DFT results

## 2H-WS2 [P63/mmc]
HSE results
calculated least direct gap: 2.24 eV
experiment: smallest direct gap = 1.97 eV (spectroscopic ellipsometry)

## rhombohedral Hf4B2O [No. 166]
r²SCAN results
bulk modulus: 187 GPa

## cubic FeTe2 [No. 205]
r²SCAN results
density: 6.97 g/cm³
energy above competing phases: 47 meV/atom
cohesive energy: 3.11 eV/atom
states at Fermi level: 0.46 per eV per atom
experiment: FeTe2 (Pnnm): cohesive energy = 3.02 eV per atom (atomization enthalpy at 298 K, from formation enthalpy); FeTe2 (frohbergite, Pnnm): density = 8.094 g/cm³ (X-ray)

## tetragonal ThNCl [No. 129]
HSE results
calculated least direct gap: 3.99 eV

## K2CoO3 [C2/m]
r²SCAN+U results
density: 3.01 g/cm³
energy above competing phases: 52 meV/atom

## rhombohedral GaAgLa2O6 [No. 148]
r²SCAN results
net moment: 0.00 μB per atom

## tetragonal ThPt2Se4 [No. 88]
r²SCAN+rVV10 results
net moment: 0.00 μB per atom

## hexagonal V2SiC [No. 194]
r²SCAN results
bulk modulus: 220 GPa

## LaAl(BO3)2 [C2], no spin
r²SCAN+rVV10 results
volume: 11.7 Å³ per atom

## tetragonal MnZnF4 [No. 109]
r²SCAN results
volume: 12.3 Å³ per atom

## Fe2OF4 [Cc]
r²SCAN+U fit to orders, Monte Carlo results
Néel temperature by the fit to orders: 350 K

## Cs2HgI4 [Fd-3m]
r²SCAN+rVV10 results
net moment: 0.00 μB per atom